First-principles data

Formula & Space group & System & Theory & Remark & Volume [Å3/atom] & experiment \\
\hline
H6O2SSi2 & Cmcm, No. 63 & - & HSE06+D3 & doubtful: two programs disagree under rVV10 & 14 & - \\
AlGa7S3Se5 & P3m1, No. 156 & at 2 GPa & rev-vdW-DF2 & - & 22 & - \\
TiCoNi2 & P4/mmm & - & SevenNet-0 (machine-learned potential) & - & 12 & - \\
MoSeTe & P-3m1, No. 164 & - & rev-vdW-DF2 & - & 23 & - \\
Cu2SnTe3 & Imm2, No. 44 & at 3 GPa & HSE & - & 27 & - \\
MoNi2W5 & P-4m2, No. 115 & - & HSEsol & - & 14 & - \\
CaZrSi2O7 & C2 & - & MACE-MPA-0 (machine-learned potential) & - & 13 & volume = 12.38 Å³/atom (diffraction) \\
Hf2O7Sc2 & Fd-3m, No. 227 & - & SevenNet-l3i5 (machine-learned potential) & - & 12 & - \\